DFT results

When Cs₂SnS₃ (C2/m, monoclinic) is calculated with r²SCAN+rVV10, the calculated minimum direct band gap with spin-orbit coupling is 2.84 eV. When Cs2PbCdO4 (I-4) is calculated with r2SCAN, the calculated minimum direct band gap with spin-orbit coupling is 1.47 eV. We ran r2SCAN on Sr(IO₃)₂·H₂O (C2/c, monoclinic) and found that its calculated minimum direct band gap with spin-orbit coupling is 4.23 eV. When Sr₃I₅Br (P2/m, monoclinic) is calculated with r²SCAN+rVV10, the calculated minimum direct band gap with spin-orbit coupling is 3.98 eV. When AuSeCl₇ (P2₁/c, monoclinic) is calculated with r²SCAN+rVV10, the calculated minimum direct band gap with spin-orbit coupling is 1.94 eV. When Rb3SbS4 (Pnma) is calculated with r²SCAN+rVV10, the calculated minimum direct band gap with spin-orbit coupling is 2.56 eV. We ran r2SCAN on Li₆TeS₂ (I4/mmm, tetragonal) and found that its calculated minimum direct band gap with spin-orbit coupling is 2.89 eV. We ran r²SCAN+rVV10 on C₂₀H₁₄F₄I₂N₄O₂ (P1̄, triclinic) and found that its calculated minimum direct band gap with spin-orbit coupling is 3.53 eV. When La₂H₂TeSe (P3̄m1, trigonal) is calculated with r2SCAN, the calculated minimum direct band gap with spin-orbit coupling is 2.02 eV. We ran r²SCAN+rVV10 on Tl₂InSn₂Cl₇ (Imm2, orthorhombic) and found that its calculated minimum direct band gap with spin-orbit coupling is 2.30 eV. We ran r²SCAN+rVV10 on C₈H₂₄AuIP₂ (Cmcm, orthorhombic) and found that its calculated minimum direct band gap with spin-orbit coupling is 3.44 eV. When Na₂HgPdF₈ (P2/m, monoclinic) is calculated with r2SCAN, the calculated minimum direct band gap with spin-orbit coupling is 2.29 eV. We ran r²SCAN+rVV10 on CsNa2Bi (Pmmn) and found that its calculated minimum direct band gap with spin-orbit coupling is 0.10 eV. We ran r²SCAN+rVV10 on HgInGaSe₄ (I4̄, tetragonal) and found that its calculated minimum direct band gap with spin-orbit coupling is 1.09 eV. When SbI₂Br₃Cl₆ (C2/m, monoclinic) is calculated with r²SCAN+rVV10, the calculated minimum direct band gap with spin-orbit coupling is 1.70 eV. When ZnTe (P6₃mc, hexagonal) is calculated with r²SCAN+rVV10, the calculated minimum direct band gap with spin-orbit coupling is 1.58 eV. Experimentally, ZnTe (F-43m) has a band gap of 2.39 eV (2 K). We ran r2SCAN on Bi₃O₄F (C2, monoclinic) and found that its calculated minimum direct band gap with spin-orbit coupling is 2.74 eV. When SrAu2SiTe4 (I222) is calculated with r²SCAN+rVV10, the calculated minimum direct band gap with spin-orbit coupling is 0.20 eV. We ran r²SCAN+rVV10 on KTlSr₂Cl₆ (R3, rhombohedral) and found that its calculated minimum direct band gap with spin-orbit coupling is 4.54 eV. We ran r²SCAN+rVV10 on CsAu₃Te₂ (P3̄m1, trigonal) and found that its calculated minimum direct band gap with spin-orbit coupling is 1.94 eV. When LiTlCaO₃ (P2₁/m, monoclinic) is calculated with r2SCAN, the calculated minimum direct band gap with spin-orbit coupling is 1.87 eV. We ran r²SCAN+rVV10 on RbTlCeCl₆ (P3̄1c, trigonal) and found that its calculated minimum direct band gap with spin-orbit coupling is 1.16 eV. We ran r²SCAN+rVV10 on C₁₄H₁₀IN (Cc, monoclinic) and found that its calculated minimum direct band gap with spin-orbit coupling is 3.49 eV. When KLiThSe₃ (Cmcm, orthorhombic) is calculated with r²SCAN+rVV10, the calculated minimum direct band gap with spin-orbit coupling is 2.78 eV.